Calculated properties

When Al is calculated with DFT (LDA), the V/N is 15.9 Å^3/atom. In experiments on it, the volume is 16.41 Å³/atom (diffraction).

We ran PET-OMAD-S (machine-learned potential) on IrPt (R-3m) and found that its V/N is 14.5 Å^3/atom.